Simulation summary

With HSE06, we obtain for monoclinic ordered PbGe1.5Si1.5 (space group #6) an average volume per atom of 25.4 Å³/atom.
With r2SCAN+D3(BJ), we obtain for CH2N4 (space group P1) an average volume per atom of 10.0 Å³/atom.
With PBEsol, we obtain for rhombohedral ordered Ge0.625Sn0.375 (space group #160) an average volume per atom of 27.2 Å³/atom.
Calculations on Fe6SiGe2 (space group P-62m) with HSE06 (remark: doubtful) yield an average volume per atom of 13.1 Å³/atom.
With MACE-MPA-0+D3(BJ) (machine-learned potential), we obtain for Zn2SnGe2O8 (space group C2/m) an average volume per atom of 11.3 Å³/atom.
Calculations on rhombohedral cesium hexachloroniobate(V) (space group #148) (pressure: 6 GPa) with PET-MAD-S 1.6 (machine-learned potential) yield an average volume per atom of 23.6 Å³/atom.
Calculations on orthorhombic LaAlS2 (space group #31) with HSE06 yield an average volume per atom of 21.6 Å³/atom.
Calculations on tetragonal ordered Mg0.5Zn0.5O (space group #123) with HSE06 yield an average volume per atom of 9.5 Å³/atom.
Calculations on orthorhombic zirconium germanate (space group #65) (pressure: 2 GPa) with MACE-MPA-0 (machine-learned potential) yield an average volume per atom of 11.4 Å³/atom. In the lab, ZrGeO4 (I41/a) at ambient pressure shows a volume of 10.41 Å³/atom (diffraction).
Calculations on cubic IrPdSi (space group #216) with PBEsol yield an average volume per atom of 14.7 Å³/atom.
Calculations on GaAl6BN8 (space group P-4m2) (+1% biaxial strain in the (001) plane) with r²SCAN yield an average volume per atom of 10.0 Å³/atom.
Calculations on rhombohedral ytterbium oxychloride (space group #166) (pressure: 6 GPa) with rVV10 yield an average volume per atom of 17.1 Å³/atom.
With WC, we obtain for Sc6Al2NO (space group Fm-3m) an average volume per atom of 16.5 Å³/atom.
With MACE-MPA-0 (machine-learned potential), we obtain for In3Ga2P2As3 (space group R3m) an average volume per atom of 26.2 Å³/atom.
With LDA, we obtain for Sn4PbGeSi2 (space group Cm) an average volume per atom of 28.1 Å³/atom.
Calculations on tetragonal HfFeGa5 (space group #123) (-2.4% [100] uniaxial strain) with HSE06 yield an average volume per atom of 15.6 Å³/atom.